Q: What does DFT (PBE) give for HfMo$_{2}$N$_{3}$ [No. 12]?
A: The mean density of states in a window of roughly ±0.4 eV centred on E$_{F}$ is 0.343 states/eV per atom.

Q: What does DFT-LDA give for BiVAs$_{2}$Br$_{2}$ [No. 25]?
A: The mean density of states in a window of roughly ±0.4 eV centred on E$_{F}$ is 0.484 states/eV per atom and the maximum local spin moment is 2.330 μ_B.

Task: estimate the DFT (PBE) result for HfMn$_{4}$Al$_{8}$ [No. 139] (under +0.75% shear between [110] and [001]).
Answer: mean density of states in a window of roughly ±0.4 eV centred on E$_{F}$ 0.666 states/eV per atom, energy difference ΔE with respect to the unstrained lattice 0.201 meV atom⁻¹ and shear stress component 0.608 GPa

Task: estimate the DFT (PBEsol) result for Co2FeAl [Cmcm].
Answer: mean density of states in a window of roughly ±0.4 eV centred on E$_{F}$ 0.463 states/eV per atom, spin polarisation in the vicinity of the Fermi level 0.41 %, maximum local spin moment 2.772 μ_B and configurational energy relative to the ordered Cmmm structure containing 50% unlike pairs -12.87 meV atom⁻¹
Experiment gives CoFe0.5Al0.5 (Pm-3m) an ordered moment of 2.68 μB (film, 10 nm, for Fe, 300 K, XMCD sum rules).

Task: estimate the DFT (PBEsol) result for Sr$_{3}$Rh$_{2}$S$_{7}$ [No. 139].
Answer: mean density of states in a window of roughly ±0.4 eV centred on E$_{F}$ 0.516 states/eV per atom

Task: estimate the DFT-LDA result for TiNbN$_{2}$ [No. 123].
Answer: mean density of states in a window of roughly ±0.4 eV centred on E$_{F}$ 0.453 states/eV per atom

Q: What does DFT (PBE) give for WNbSe$_{2}$Te$_{2}$ [No. 156] (remark: doubtful)?
A: The mean density of states in a window of roughly ±0.4 eV centred on E$_{F}$ is 0.453 states/eV per atom.

Q: What does DFT (PBEsol) give for ZrTi$_{7}$N$_{8}$ [No. 10] (under uniaxial strain of +1.2% in the [001] direction)?
A: The mean density of states in a window of roughly ±0.4 eV centred on E$_{F}$ is 0.398 states/eV per atom, the energy difference ΔE with respect to the unstrained lattice is 1.733 meV atom⁻¹ and the σ$_{uniaxial}$ (tensile > 0) is 4.966 GPa.

Task: estimate the DFT (PBE) result for MoGeSi [No. 62] (+2.4% biaxial (001) strain at constant perpendicular cell length).
Answer: mean density of states in a window of roughly ±0.4 eV centred on E$_{F}$ 0.120 states/eV per atom

Task: estimate the DFT (r2SCAN) result for NiCo$_{2}$Te$_{4}$ [No. 227].
Answer: mean density of states in a window of roughly ±0.4 eV centred on E$_{F}$ 0.414 states/eV per atom

Task: estimate the vdW-DF2 result for Ni$_{11}$Ge$_{2}$Te$_{4}$ [No. 99] (2 GPa).
Answer: mean density of states in a window of roughly ±0.4 eV centred on E$_{F}$ 0.704 states/eV per atom

Q: What does vdW-DF-C09 give for Nb$_{3}$MoS$_{8}$ [No. 25] (+2% strain along [001], no Poisson relaxation) (remark: doubtful)?
A: The mean density of states in a window of roughly ±0.4 eV centred on E$_{F}$ is 0.578 states/eV per atom.

Q: What does LAK give for HfZr$_{3}$Ti$_{2}$N$_{6}$ [No. 164] (under uniaxial strain of +3% in the [11$\bar{2}$0] direction)?
A: The mean density of states in a window of roughly ±0.4 eV centred on E$_{F}$ is 0.337 states/eV per atom.

Q: What does DFT (PBE) give for W$_{2}$MoReSe$_{8}$ [No. 156] (8 GPa)?
A: The mean density of states in a window of roughly ±0.4 eV centred on E$_{F}$ is 0.237 states/eV per atom and the maximum local spin moment is 0.000 μ_B.

Task: estimate the DFT (PBE) result for Fe$_{3}$O$_{4}$ [No. 227] (remark: not the ground state).
Answer: mean density of states in a window of roughly ±0.4 eV centred on E$_{F}$ 0.833 states/eV per atom, spin polarisation in the vicinity of the Fermi level -93.05 % and maximum local spin moment 3.305 μ_B
Experimentally, it has an ordered moment of 4 μB (powder, for Fe, 298 K, A (tetrahedral) site, room temperature uncertain).

Q: What does DFT (PBEsol) give for TaWN$_{2}$ [No. 25] (biaxial ε$_{∥}$ = -0.75%, (001) plane)?
A: The mean density of states in a window of roughly ±0.4 eV centred on E$_{F}$ is 0.383 states/eV per atom.

Task: estimate the DFT (r2SCAN) result for Ni3P [I-4].
Answer: mean density of states in a window of roughly ±0.4 eV centred on E$_{F}$ 0.580 states/eV per atom

Q: What does revTPSS give for Ti$_{2}$NbTaSi$_{8}$ [No. 25]?
A: The mean density of states in a window of roughly ±0.4 eV centred on E$_{F}$ is 0.375 states/eV per atom.

Q: What does DFT (PBEsol) give for Nb$_{2}$TiVO$_{8}$ [No. 8] (biaxial ε$_{∥}$ = -2.4%, (001) plane)?
A: The mean density of states in a window of roughly ±0.4 eV centred on E$_{F}$ is 0.376 states/eV per atom, the spin polarisation in the vicinity of the Fermi level is 63.99 %, the maximum local spin moment is 1.201 μ_B, the energy difference ΔE with respect to the unstrained lattice is 14.97 meV atom⁻¹ and the average in-plane normal stress (+ tensile, − compressive) is -8.184 GPa.

Q: What does rev-vdW-DF2 give for Td-WTe$_{2}$ (biaxial ε$_{∥}$ = -3.6%, (001) plane)?
A: The mean density of states in a window of roughly ±0.4 eV centred on E$_{F}$ is 0.269 states/eV per atom, the energy difference ΔE with respect to the unstrained lattice is 38.69 meV atom⁻¹ and the average in-plane normal stress (+ tensile, − compressive) is -7.053 GPa.

Q: What does DFT (PBEsol) give for NbWAl$_{10}$ [No. 149] (biaxial ε$_{∥}$ = +0.75%, (0001) plane) (remark: doubtful)?
A: The mean density of states in a window of roughly ±0.4 eV centred on E$_{F}$ is 0.309 states/eV per atom.

Q: What does vdW-DF-cx give for ZrTi$_{6}$PtSi$_{8}$ [No. 6]?
A: The mean density of states in a window of roughly ±0.4 eV centred on E$_{F}$ is 0.523 states/eV per atom.

Q: What does DFT (r2SCAN) give for TiMo$_{2}$N$_{3}$ [No. 164]?
A: The mean density of states in a window of roughly ±0.4 eV centred on E$_{F}$ is 0.381 states/eV per atom.

Q: What does DFT-LDA give for MnFe$_{2}$PtPd$_{8}$ [No. 25] (at the lattice parameters of MnFe$_{2}$PtNi$_{8}$)?
A: The mean density of states in a window of roughly ±0.4 eV centred on E$_{F}$ is 1.044 states/eV per atom, the spin polarisation in the vicinity of the Fermi level is -12.71 % and the maximum local spin moment is 3.066 μ_B.